CaCd4La (F-43m) / PET-MAD-S 1.6 (machine-learned potential) (remark: without LO-TO splitting) / highest-frequency Γ mode without LO–TO splitting: 173 cm⁻¹
MgNiAsCl (P-6m2) / SCAN / calculated band-gap energy: 0.00 eV
GaS (R-3m) / SevenNet-0+D3(BJ) (machine-learned potential) (remark: without LO-TO splitting) / highest-frequency Γ mode without LO–TO splitting: 337 cm⁻¹ [measured: GaS (3R rhombohedral R-3m): highest zone-centre phonon 362 cm⁻¹ (film, Raman)]
Si3CO8 (C2/m), at 8 gigapascals / GGA-PBE / a: 8.524 Å / unit-cell edge length b: 5.114 Å / unit-cell edge length c: 4.193 Å / crystal density: 4.077 g/cc / mean NN distance: 1.655 Å / shortest Si–neighbor distance in the first coordination shell: 1.687 Å